Simulation summary

At the HSE06 level, α-Sr₃P₂O₈ shows a calculated maximum bandgap in the neighbourhood of the Fermi energy of 7.326 eV and a calculated gap between the highest occupied and lowest unoccupied levels of 7.326 eV.
According to HSE06@PBE, trigonal InGa₃Al₂N₆ (space group #156) has a calculated maximum bandgap in the neighbourhood of the Fermi energy of 1.985 eV and a calculated gap between the highest occupied and lowest unoccupied levels of 1.985 eV.
According to r2SCAN+rVV10, a neutral native tellurium interstitial in monoclinic BiSb₃SeTe₅ (space group #8) (30 atoms per supercell) has a calculated maximum bandgap in the neighbourhood of the Fermi energy of 0.294 eV.
According to HSE06@PBE, rock-salt AgCl (space group Fm-3m) has a calculated maximum bandgap in the neighbourhood of the Fermi energy of 2.356 eV and a calculated gap between the highest occupied and lowest unoccupied levels of 2.356 eV. In experiments on AgCl (Fm-3m), the band gap is 3.2 eV (indirect).
According to r2SCAN+D4, a neutral Cu interstitial in antifluorite K2O (space group Fm-3m) (48-atom cell) has a calculated maximum bandgap in the neighbourhood of the Fermi energy of 1.301 eV and a calculated gap between the highest occupied and lowest unoccupied levels of 1.301 eV.
According to HSE06@PBE, arsenic replacing phosphorus (next to 3 Ga and 1 In) in monoclinic InGa₂P₃ (space group #8) (-3.6% biaxial strain in the (11-20) plane (cubic {110}), 1 in 12 substituted) has a calculated maximum bandgap in the neighbourhood of the Fermi energy of 1.384 eV and a calculated gap between the highest occupied and lowest unoccupied levels of 1.384 eV.
According to PBEsol, a 2D form of MoSTe has a calculated maximum bandgap in the neighbourhood of the Fermi energy of 1.033 eV and a calculated gap between the highest occupied and lowest unoccupied levels of 1.033 eV.
At the HSE06@PBE level, tetragonal Zn₂STe (space group #115) shows a calculated maximum bandgap in the neighbourhood of the Fermi energy of 1.736 eV and a calculated gap between the highest occupied and lowest unoccupied levels of 1.736 eV. Experimentally, ZnS0.5Te0.5 (alloy) has a band gap of 2.36 eV.
According to r2SCAN+D3(BJ)-ATM, a neutral native germanium interstitial in orthorhombic magnesium germanium nitride (32 atoms per supercell) has a calculated maximum bandgap in the neighbourhood of the Fermi energy of 0.953 eV and a calculated gap between the highest occupied and lowest unoccupied levels of 0.953 eV. In the lab, MgGeN2 (Pna21) shows a band gap of 4.28 eV (film, optical transmittance).
At the r2SCAN+rVV10 level, monoclinic ditantalum pentoxide (space group #8) shows a calculated maximum bandgap in the neighbourhood of the Fermi energy of 3.594 eV and a calculated gap between the highest occupied and lowest unoccupied levels of 3.594 eV. In experiments on Ta2O5 (phase not stated), the band gap is 4.0 eV (approximate).
At the HSE06+D3(BJ) level, hexagonal In₂SeS (space group #187) shows a calculated maximum bandgap in the neighbourhood of the Fermi energy of 1.277 eV and a calculated gap between the highest occupied and lowest unoccupied levels of 1.277 eV.
According to r²SCAN, monoclinic In₂Ga₃Sb₅ (space group #5) has a calculated maximum bandgap in the neighbourhood of the Fermi energy of 0.210 eV and a calculated gap between the highest occupied and lowest unoccupied levels of 0.210 eV. As measured, Ga0.6In0.4Sb (alloy, F-43m) has a band gap of 0.4 eV (polycrystal, 300 K, electrical and optical).
At the PBEsol level, a neutral gallium-site vacancy in rhombohedral InGaAl₂O₆ (space group #146) (40 atoms per supercell) (remark: doubtful) shows a calculated maximum bandgap in the neighbourhood of the Fermi energy of 2.880 eV.
According to PBE0, a neutral P vacancy (site 2 of 5) in GaAl4P5 (space group Cm) (30-atom cell) has a calculated maximum bandgap in the neighbourhood of the Fermi energy of 1.242 eV, a calculated gap between the highest occupied and lowest unoccupied levels of 1.153 eV, a total magnetization of the cell of 1 μ_B and a maximum local spin moment of 0.172 μ_B.
At the PBE level, a neutral K vacancy (next to 3 Br and 3 Cl) in K3Cl2Br (space group P-6m2) (24-atom cell) shows a calculated maximum bandgap in the neighbourhood of the Fermi energy of 4.654 eV and a calculated gap between the highest occupied and lowest unoccupied levels of 0.000 eV.
At the r²SCAN level, mercury replacing indium in orthorhombic InAl₂N₃ (space group #36) (1 out of 6) shows a calculated maximum bandgap in the neighbourhood of the Fermi energy of 1.858 eV and a calculated gap between the highest occupied and lowest unoccupied levels of 0.304 eV.
At the PBE level, nitrogen replacing carbon in 2H-carborundum (doped at 1 in 18, biaxially strained by -0.75% in the (0001) plane) shows a calculated maximum bandgap in the neighbourhood of the Fermi energy of 2.242 eV and a calculated gap between the highest occupied and lowest unoccupied levels of 0.000 eV. Experimentally, undoped SiC (2H, P63mc) has a band gap of 3.2 eV.
At the r²SCAN level, monoclinic silicon(IV) oxide (space group #5) shows a calculated maximum bandgap in the neighbourhood of the Fermi energy of 6.528 eV and a calculated gap between the highest occupied and lowest unoccupied levels of 6.528 eV. As measured, SiO2 (α-quartz, P3121) has a band gap of 8.9 eV.
At the LDA level, a neutral zinc-site vacancy in defect chalcopyrite zinc aluminum selenide (35 atoms per supercell) shows a calculated maximum bandgap in the neighbourhood of the Fermi energy of 1.713 eV and a calculated gap between the highest occupied and lowest unoccupied levels of 0.000 eV. In experiments on undoped ZnAl2Se4 (I-4), the band gap is 3.68 eV (single crystal, 10 K, direct, from A exciton series limit, E||c, excitonic reflection spectra).
According to HSE06, a neutral selenium-site vacancy in rhombohedral TlBiSeTe (space group #160) (28 atoms per supercell) has a calculated maximum bandgap in the neighbourhood of the Fermi energy of 0.702 eV and a calculated gap between the highest occupied and lowest unoccupied levels of 0.702 eV.
At the HSE06@PBE level, a neutral oxygen-site vacancy in PbSb2O6-type strontium metaantimonate (space group #162) (27 atoms per supercell) shows a calculated maximum bandgap in the neighbourhood of the Fermi energy of 2.603 eV and a calculated gap between the highest occupied and lowest unoccupied levels of 2.603 eV. When undoped SrSb2O6 (P-31m) is measured, the band gap is 5.0 eV (powder, optical).
At the HSE03 level, neutral tin on the silicon site (site 3 of 3) in monoclinic SnGe₂Si₃N₈ (space group #6) (28 atoms per supercell) shows a calculated maximum bandgap in the neighbourhood of the Fermi energy of 3.317 eV and a calculated gap between the highest occupied and lowest unoccupied levels of 3.317 eV.
According to r2SCAN+D3(BJ), indium replacing magnesium (next to 3 Bi and 3 Sb) in trigonal Mg₃SbBi (space group #156) (doped at 1 in 18, biaxially strained by -0.8% in the (0001) plane) has a calculated maximum bandgap in the neighbourhood of the Fermi energy of 0.306 eV and a calculated gap between the highest occupied and lowest unoccupied levels of 0.000 eV.
At the HSE06@PBE level, a neutral Mg-on-Ca antisite in CaMg2Bi2 (space group P-3m1) (30-atom cell) shows a calculated maximum bandgap in the neighbourhood of the Fermi energy of 0.804 eV and a calculated gap between the highest occupied and lowest unoccupied levels of 0.804 eV.